Computed values

Compound	Symmetry	System	Method	Remark	Result	experiment
baddeleyite-type TiO2	P21/c	+1% uniaxial strain along [010]	DFT-HSE06	-	volume per atom 9.6 Å³ per atom	unstrained TiO2 (P21/c): volume 8.68 Å³/atom (diffraction)
CsLaS2	R-3m	biaxially strained by +1.6% in the (11-20) plane	DFT (LDA)	doubtful	effective mass of electrons 0.58 m_0	-